Computed values

Calculations on MoCo3SiGe3 in P1 with DFT (PBEsol) yield an average DOS within approximately ±0.2 eV of the Fermi level of 0.828 states/eV per atom.
With AM05, we obtain for MnCo$_2$Ga$_3$ in P4/mmm an average DOS within approximately ±0.2 eV of the Fermi level of 0.443 states/eV per atom, a spin polarization ratio near the Fermi energy of -7.98 % and a maximum local spin moment of 2.314 Bohr magnetons.
With DFT (r2SCAN), we obtain for Zr2Ir2InAl in P-6m2 an average DOS within approximately ±0.2 eV of the Fermi level of 0.606 states/eV per atom.
Calculations on Sc6ZnSe2 in P-62m with DFT (PBEsol) yield an average DOS within approximately ±0.2 eV of the Fermi level of 1.294 states/eV per atom.
With DFT (PBEsol), we obtain for Hf2FeIr3 in Cmmm (+0.75% uniaxial strain along [001]) an average DOS within approximately ±0.2 eV of the Fermi level of 0.769 states/eV per atom, a spin polarization ratio near the Fermi energy of -36.36 %, a maximum local spin moment of 2.051 Bohr magnetons, an E$_{strain}$ of 0.530 meV per atom and a σ (uniaxial, tension positive) of 1.317 GPa.
Calculations on ScTe$_2$ in Immm (+1.5% [010] uniaxial strain, lateral dimensions fixed) with MS-B86bl yield an average DOS within approximately ±0.2 eV of the Fermi level of 0.321 states/eV per atom.
Calculations on ScTe in P6$_3$/mmc (-0.75% equibiaxial strain in (10$\bar{1}$0)) with HISS (remark: doubtful: the k-mesh, or the interpolation on it, may be too coarse) yield an average DOS within approximately ±0.2 eV of the Fermi level of 0.434 states/eV per atom.
With DFT (r2SCAN), we obtain for ReAl in Pm-3m (on the lattice of MnAl) an average DOS within approximately ±0.2 eV of the Fermi level of 0.994 states/eV per atom and an avg. Fermi velocity v$_F$ of 5.893 10⁵ m/s.
With DFT (PBEsol), we obtain for MnS in P4$_2$/mnm (remark: not the ground state) an average DOS within approximately ±0.2 eV of the Fermi level of 0.450 states/eV per atom, a spin polarization ratio near the Fermi energy of -27.69 % and a maximum local spin moment of 4.258 Bohr magnetons. As measured, MnS (Fm-3m) has an ordered moment of 4.54 μB (for Mn, at 4.2 K, by neutron diffraction).
With r2SCAN+SOC, we obtain for WMg$_6$ in Fm$\bar{3}$m an average DOS within approximately ±0.2 eV of the Fermi level of 0.910 states/eV per atom.
With DFT (LDA), we obtain for cubic WC an average DOS within approximately ±0.2 eV of the Fermi level of 0.529 states/eV per atom, an avg. Fermi velocity v$_F$ of 7.389 10⁵ m/s and an energy relative to the WC-type phase of 467.3 meV per atom.
Calculations on La$_2$Ir$_3$RhGe$_4$ in P$\bar{4}$m2 (at 5 gigapascals) with rSCAN yield an average DOS within approximately ±0.2 eV of the Fermi level of 0.525 states/eV per atom.
Calculations on Cu3Ag in Pmm2 with DFT (PBEsol) yield an average DOS within approximately ±0.2 eV of the Fermi level of 0.323 states/eV per atom, a G$_H$ of 44.90 GPa, a modulus of elasticity (Hill average) of 122.4 GPa, a Poisson's ratio (Hill) of 0.363, a longitudinal wave speed c$_L$ in a polycrystal of 4.646 km/s and an aggregate shear-wave velocity V$_S$ of 2.153 km/s.
Calculations on Rb$_2$TiBr$_5$ in P4/mmm with DFT (r2SCAN) yield an average DOS within approximately ±0.2 eV of the Fermi level of 0.374 states/eV per atom, a spin polarization ratio near the Fermi energy of 100 % and a maximum local spin moment of 0.893 Bohr magnetons.
With DFT (r2SCAN), we obtain for Sc2FeAl4Sn2 in I4/mmm an average DOS within approximately ±0.2 eV of the Fermi level of 0.287 states/eV per atom, a G$_H$ of 48.85 GPa, a modulus of elasticity (Hill average) of 124.1 GPa, an elastic constant C$_{11}$ of 183.3 GPa, an elastic constant C$_{12}$ of 42.03 GPa and an elastic constant C$_{13}$ of 44.81 GPa.
Calculations on Ca$_2$IrNi$_3$P$_4$ in P$\bar{4}$m2 with BEEF-vdW yield an average DOS within approximately ±0.2 eV of the Fermi level of 0.571 states/eV per atom.
Calculations on ZnV$_2$S$_6$ in C2/m with MS0 (remark: doubtful) yield an average DOS within approximately ±0.2 eV of the Fermi level of 0.468 states/eV per atom.
With DFT (r2SCAN), we obtain for Mn$_2$Se$_3$ in P2$_1$/m an average DOS within approximately ±0.2 eV of the Fermi level of 0.396 states/eV per atom, a spin polarization ratio near the Fermi energy of 100 % and a maximum local spin moment of 4.105 Bohr magnetons.
Calculations on HfTaSTe3 in P3m1 with MS-PBEl yield an average DOS within approximately ±0.2 eV of the Fermi level of 0.610 states/eV per atom.
With DFT (PBEsol), we obtain for W3Ir2Ni in P4/mmm an average DOS within approximately ±0.2 eV of the Fermi level of 0.655 states/eV per atom, a G$_H$ of 168.0 GPa, a modulus of elasticity (Hill average) of 431.4 GPa, an elastic constant C$_{11}$ of 656.7 GPa, an elastic constant C$_{12}$ of 116.7 GPa and an elastic constant C$_{13}$ of 238.5 GPa.
With hybrid DFT (HSE06), we obtain for MgCoCu$_2$B in P4/mmm an average DOS within approximately ±0.2 eV of the Fermi level of 0.300 states/eV per atom.
With DFT (r2SCAN), we obtain for PtSi$_4$ in Ccce an average DOS within approximately ±0.2 eV of the Fermi level of 0.083 states/eV per atom.
With DFT (r2SCAN), we obtain for V$_5$Ru$_4$Pt in P4/mmm (at the lattice parameters of V$_5$Ru$_4$Co) an average DOS within approximately ±0.2 eV of the Fermi level of 0.999 states/eV per atom, a spin polarization ratio near the Fermi energy of 59.40 % and a maximum local spin moment of 1.468 Bohr magnetons.
Calculations on CrIr$_3$ in Pm$\bar{3}$m with DFT (PBEsol) yield an average DOS within approximately ±0.2 eV of the Fermi level of 0.707 states/eV per atom, an avg. Fermi velocity v$_F$ of 5.819 10⁵ m/s, a spin polarization ratio near the Fermi energy of 39.30 % and a maximum local spin moment of 1.501 Bohr magnetons.
Calculations on Sc$_2$InS in P6$_3$/mmc with DFT (PBEsol) yield an average DOS within approximately ±0.2 eV of the Fermi level of 0.514 states/eV per atom, a G$_H$ of 50.06 GPa, a modulus of elasticity (Hill average) of 125.0 GPa, an elastic constant C$_{11}$ of 134.9 GPa, an elastic constant C$_{12}$ of 45.71 GPa and an elastic constant C$_{13}$ of 60.26 GPa.
Calculations on Ag$_2$CuRu$_2$ in I4/mmm with DFT (PBEsol) yield an average DOS within approximately ±0.2 eV of the Fermi level of 0.705 states/eV per atom, a G$_H$ of 81.79 GPa, a modulus of elasticity (Hill average) of 213.1 GPa, an elastic constant C$_{11}$ of 340.5 GPa, an elastic constant C$_{12}$ of 85.44 GPa and an elastic constant C$_{13}$ of 141.2 GPa.
With MGGAC, we obtain for In$_3$Ga$_2$N$_4$As in I$\bar{4}$m2 an average DOS within approximately ±0.2 eV of the Fermi level of 0.097 states/eV per atom.
With DFT (LDA), we obtain for Cr$_2$PdSe$_6$ in P$\bar{3}$1m (at 2 gigapascals) an average DOS within approximately ±0.2 eV of the Fermi level of 0.523 states/eV per atom, a spin polarization ratio near the Fermi energy of 56.75 % and a maximum local spin moment of 2.220 Bohr magnetons.
With DFT (r2SCAN), we obtain for ordered Hf$_{1.5}$Ti$_{0.5}$Pt$_3$ in Amm2 (-0.5% equibiaxial strain in (001)) an average DOS within approximately ±0.2 eV of the Fermi level of 0.477 states/eV per atom, an E$_{strain}$ of 0.992 meV per atom and an average in-plane stress (σ$_{xx}$ + σ$_{yy}$)/2 (tensile > 0) of -1.808 GPa.
Calculations on Ag$_2$Sn$_5$ in C2/m (at the lattice parameters of Ag$_2$In$_5$) with DFT (r2SCAN) (remark: doubtful) yield an average DOS within approximately ±0.2 eV of the Fermi level of 0.395 states/eV per atom.
Calculations on TaIr3Al2 in P4/mmm with hybrid DFT (HSE06) yield an average DOS within approximately ±0.2 eV of the Fermi level of 0.193 states/eV per atom.
With r2SCAN+rVV10, we obtain for GeSnO$_2$I$_2$ in P4mm an average DOS within approximately ±0.2 eV of the Fermi level of 0.338 states/eV per atom.